DFT results

Q: What does DFT (r2SCAN) give for a sheet of rhombohedral graphite (C) (R-3m) (1 layer) (remark: doubtful)?
A: The work function is 4.30 eV.
When C (graphene, P63/mmc) is measured, the work function is 4.5 eV (monolayer, UPS).

Task: estimate the DFT-LDA result for the (1 0 0) CrB-type CaSi surface (Cmcm) (9.0 Å thick).
Answer: work function 3.50 eV

Task: estimate the DFT (PBEsol) result for the (0001) trigonal Te surface (7.9 Å thick).
Answer: work function 4.96 eV
In experiments on Te (hexagonal, P3121), the work function is 4.95 eV.

Q: What does DFT (PBEsol) give for the (1 1 0) tetragonal ordered Ta0.5Nb0.5C surface (P4/mmm) (6.7 Å thick)?
A: The work function is 3.56 eV.

Q: What does DFT (r2SCAN) give for the (1 0 0) orthorhombic ordered Hf0.75Zr0.25N surface (Imm2) (6.3 Å thick)?
A: The work function is 4.02 eV.

Task: estimate the DFT (PBE) result for the (001) surface of Ag (Fm-3m) (6.1 Å film).
Answer: work function 4.26 eV
As measured, it has a work function of 4.64 eV (fcc, single crystal, (001) face).

Task: estimate the DFT (PBEsol) result for a (001) film of In2Sn (about 7 Å thick ({110} on the underlying tetragonal axes), with Mg for the outermost In).
Answer: work function 3.88 eV

Q: What does r²SCAN+SOC give for a sheet of NbS2?
A: The work function is 6.21 eV.

Q: What does DFT-LDA give for the (100) surface of Au (I4/mmm) (11.9 Å film)?
A: The work function is 5.29 eV.
Measurements on Au (Fm-3m) find a work function of 5.22 eV ((100) face).

Q: What does DFT (r2SCAN) give for the (10-11) rhombohedral AlCu surface (R-3m) (4.8 Å thick)?
A: The work function is 4.47 eV.

Task: estimate the DFT (PBEsol) result for the (1 0 0) tetragonal YNi2B2C surface (I4/mmm) (3.5 Å thick).
Answer: work function 4.39 eV

Q: What does DFT (PBEsol) give for the (0 1 0) orthorhombic CuSe2 surface (Pnnm) (12.5 Å thick)?
A: The work function is 5.19 eV.